Calculated properties

Crystal  Space group  Theory  Remark  Volume [Å³/atom]  measured
ScGaN$_{2}$  P2/m, monoclinic  PET-MAD-S 1.6 (machine-learned potential)  -  10.4  -
WMoS$_{2}$Se$_{2}$  Cm, monoclinic  MACE-MPA-0+D3(BJ) (machine-learned potential)  -  19.2  -
HfZr$_{3}$N$_{4}$  Pm$\bar{3}$m, cubic  MS2  -  11.8  -
InAlCTe  R3m  MACE-MPA-0 (machine-learned potential)  doubtful: it relaxed to a cell whose proportions differ from the given one's by over 8%  20.3  -
wurtzite InN  -  PBE  -  16.1  volume 15.39 Å³/atom (diffraction)
Ga$_{5}$P$_{2}$As$_{2}$Sb  I$\bar{4}$m2, tetragonal  PBEsol  -  22.7  -
ZrWN$_{2}$  P$\bar{6}$, hexagonal  PBEsol  -  11.4  -
Fe$_{4}$Co  I4/mmm, tetragonal  LDA  -  10.6  -
Cd$_{3}$ZnS$_{2}$Se$_{2}$  R3m, rhombohedral  Stillinger-Weber (force field)  -  24.7  -
rock-salt PbSe  Fm-3m  LDA  -  27.5  volume 28.71 Å³/atom (diffraction)
P$_{2}$TaNbO$_{8}$  Immm, orthorhombic  PBEsol  -  9.5  -
Li18Si3Ge5  P3m1  PBE  -  15.6  -
LaCuOSe  P4/nmm, tetragonal  r²SCAN  -  18.1  volume 18.19 Å³/atom (diffraction)
SnGe  Pmma, orthorhombic  PBE  -  30.1  -
ScAlTaVO$_{8}$  I$\bar{4}$, tetragonal  LDA+U  -  9.6  -
HfZrS$_{4}$  P2/m, monoclinic  PBE+D3(BJ)  -  21.7  -
IrPtGeSi  Pmn2$_{1}$, orthorhombic  PBEsol  -  15.0  -
TaWSi$_{4}$  Cmmm, orthorhombic  SevenNet-0 (machine-learned potential)  -  14.4  -
CdSb  Pbca, orthorhombic  LDA  -  27.6  volume 28.46 Å³/atom (diffraction)
HfZrTi$_{2}$O$_{8}$  P422, tetragonal  PBEsol+U  -  10.4  -
orthorhombic BaPbO$_{3}$  -  r²SCAN  -  15.8  volume 15.44 Å³/atom (diffraction)
CsCl-type CoTi  -  PBE  -  13.3  -
zinc-blende MgSe  F$\bar{4}$3m, cubic  PBEsol  -  26.1  -
WTaGeSi$_{3}$  P4mm, tetragonal  MACE-MPA-0 (machine-learned potential)  -  14.4  -
ZrPI  P3m1, trigonal  LDA  -  25.4  -
CdBiO$_{2}$Br  P2$_{1}$/m, monoclinic  r²SCAN+D3(BJ)-ATM  -  19.9  -
Fe$_{5}$Ni  Cmmm, orthorhombic  MEAM (force field)  -  11.7  -
HgZnSe2  P3m1  PET-OMAD-S (machine-learned potential)  -  25.4  -
CdCl$_{2}$  P$\bar{4}$m2, tetragonal  PBE+D3(BJ)  -  28.6  CdCl2 (R-3m): volume 24.94 Å³/atom (diffraction)
A15 Nb3Si  Pm-3n  PBE  -  16.7  Nb3Si (Pm-3m): volume 18.79 Å³/atom (diffraction)
Hf2PbSiO8  I-4m2  PBEsol  -  12.2  -
demicheleite-(Cl) (BiSCl)  Pnma  r²SCAN+D3(BJ)  -  25.7  volume 25.79 Å³/atom (diffraction)